First-principles data

NaNO2 (Imm2) / DFT (r2SCAN) / mean atomic volume: 13.0 Å3/atom [measured: volume = 13.83 Å³/atom (diffraction)]
Sb<sub>2</sub>As<sub>2</sub>O<sub>3</sub>Cl<sub>6</sub> (P-4, no. 81) / r²SCAN+rVV10 / mean atomic volume: 27.1 Å3/atom
Cs2Li(OH)3 (P-62m) / DFT (r2SCAN) / mean atomic volume: 17.3 Å3/atom
SrPdSi (P2<sub>1</sub>3, no. 198) / DFT (r2SCAN) / mean atomic volume: 23.2 Å3/atom
BiCdO2I (Cmcm) / r²SCAN+rVV10 / mean atomic volume: 20.6 Å3/atom
MgPtPb (F-43m, no. 216) / r²SCAN+rVV10 / mean atomic volume: 22.0 Å3/atom
RbSn<sub>3</sub>As<sub>3</sub> (Pnma, no. 62) / r²SCAN+rVV10 / mean atomic volume: 29.9 Å3/atom
Mg2Pt3O8 (R-3m) / DFT (r2SCAN) / mean atomic volume: 11.8 Å3/atom
ordered Sn<sub>0.5</sub>Si<sub>0.5</sub>O<sub>2</sub> (P2/c, no. 13) / DFT (r2SCAN) / mean atomic volume: 9.6 Å3/atom
ZnS<sub>3</sub> (Fdd2, no. 43) / DFT (r2SCAN) / mean atomic volume: 20.9 Å3/atom
ordered K<sub>0.5</sub>Na<sub>0.5</sub>NbO<sub>3</sub> (R3, no. 146) / DFT (r2SCAN) / mean atomic volume: 12.7 Å3/atom
LuBeF<sub>5</sub> (Pnma, no. 62) / DFT (r2SCAN) / mean atomic volume: 17.6 Å3/atom
CoAlSi (F-43m) / DFT (r2SCAN) / mean atomic volume: 13.5 Å3/atom
wurtzite ZnSe (P6<sub>3</sub>mc, no. 186) / DFT (LDA) / mean atomic volume: 21.6 Å3/atom [measured: volume = 22.39 Å³/atom (diffraction)]
In<sub>2</sub>(CN<sub>2</sub>)<sub>3</sub> (C2/m, no. 12) / hybrid DFT (HSE06) / mean atomic volume: 14.1 Å3/atom
NaYHgS<sub>3</sub> (P2<sub>1</sub>/m, no. 11) / r²SCAN+rVV10 / mean atomic volume: 23.1 Å3/atom
ZrTi3H4 (Pmmm) / DFT (r2SCAN) / mean atomic volume: 10.7 Å3/atom
YBi<sub>3</sub>O<sub>4</sub>S<sub>2</sub> (Pm, no. 6) / DFT (r2SCAN) / mean atomic volume: 17.6 Å3/atom
Cs<sub>2</sub>HgTiCl<sub>6</sub> (Fm-3m, no. 225) / r²SCAN+rVV10 / mean atomic volume: 32.6 Å3/atom
RuIrBe2 (Fm-3m) / DFT (r2SCAN) / mean atomic volume: 10.7 Å3/atom
NbSbO<sub>4</sub> (P-1, no. 2) / DFT (r2SCAN) / mean atomic volume: 14.3 Å3/atom [measured: NbSbO4 (Pna21): volume = 13.47 Å³/atom (diffraction)]
Lu<sub>3</sub>B<sub>2</sub>N<sub>3</sub> (Cmmm, no. 65) / DFT (r2SCAN) / mean atomic volume: 11.5 Å3/atom
Ag<sub>2</sub>SrGeS<sub>4</sub> (I222, no. 23) / DFT (r2SCAN) / mean atomic volume: 22.6 Å3/atom
Mg<sub>3</sub>Sn (I4/mmm, no. 139) / DFT (r2SCAN) / mean atomic volume: 22.4 Å3/atom